Simulation summary

According to PBE+D3(BJ), monoclinic ordered Sc2S0.5Se0.5Te2 (C2/m) has an electronic DOS in a window of about ±0.2 eV centered on the Fermi energy of 0.163 states/eV per atom.
In experiments on unstrained SiO2 (phase not stated), the band gap is 9.0 eV (indirect). At the HSE06 level, hexagonal silica (P6222) (under uniaxial strain of +1.5% in the [1-100] direction) shows a calculated band gap of 7.31 eV.
At the PBE level, monoclinic ordered Cd0.5Zn0.5O (Cm) (biaxially strained by -1.5% in the (001) plane) shows a longest center-to-vertex distance in the O coordination polyhedron of 2.253 Å and a strain perpendicular to the (001) plane of 1.729 %.
At the PBEsol level, HfW2N3 (P-3m1) shows a calculated density of 15.60 g/cm^3, a mean NN distance of 2.160 Å, an a-axis lattice constant of 3.067 Å, a length of lattice vector c of 7.683 Å and an average nearest-neighbor distance at the 6-coordinate W site of 2.179 Å.
In experiments on ZnO (P63mc), the volume is 11.90 Å³/atom (293 K, diffraction). At the PBE level, ZnO (P42/mmc) shows a volume of 12.4 Å³/atom.
At the optB88-vdW level, orthorhombic Ge3O9SnZr2 (Cmmm) (at 12 GPa) shows an effective mass of electrons of 0.39 m0.
At the PET-MAD-S 1.6 (machine-learned potential) level, CdZn4S5 (R3m) (remark: without LO-TO splitting) shows a top zone-centre optical mode of 345 cm-1.
At the RPBE level, rock-salt LaP (Fm-3m) (+1.2% biaxial strain in the (001) plane) (remark: without LO-TO splitting) shows a top zone-centre optical mode of 170 cm-1.